Calculations on Bi2 Cd2 Sr1 (space group P-3m1, no. 164) with r2SCAN yield a computed VBM–CBM gap of 0.00 eV.
With r²SCAN+rVV10, we obtain for Y2C2I (space group C2/m) a computed VBM–CBM gap of 0.00 eV.
With r2SCAN, we obtain for Cd1 Li1 Zn1 (space group Pnma, no. 62) a computed VBM–CBM gap of 0.00 eV.
Calculations on Bi1 F4 (space group Cmcm, no. 63) with r²SCAN+rVV10 yield a computed VBM–CBM gap of 0.00 eV.
With r2SCAN, we obtain for ordered Sr0.5Ca0.5O (space group R-3m, no. 166) a computed VBM–CBM gap of 3.90 eV.
With GW (G0W0 from r²SCAN), we obtain for Br3 H1 S3 Zr2 (space group Cm, no. 8) a computed VBM–CBM gap of 2.63 eV.
With evGW0, we obtain for double perovskite Ba2YSbO6 a computed VBM–CBM gap of 6.45 eV.
With HSE06, we obtain for AsTeI (space group P3m1) a computed VBM–CBM gap of 1.45 eV.
With r2SCAN, we obtain for LiLuAl2 (space group F-43m) a computed VBM–CBM gap of 0.00 eV.
Calculations on Al1 Cu1 Na2 P2 (space group Ibam, no. 72) with HSE06 yield a computed VBM–CBM gap of 1.97 eV.
With HSE06, we obtain for As1 Ba1 Rb1 (space group F-43m, no. 216) a computed VBM–CBM gap of 1.42 eV.
With HSE06, we obtain for Cd1 P4 (space group P2_1/c, no. 14) a computed VBM–CBM gap of 1.02 eV. Experimentally, Cd1 P4 (P21/c) has a band gap of 0.91 eV.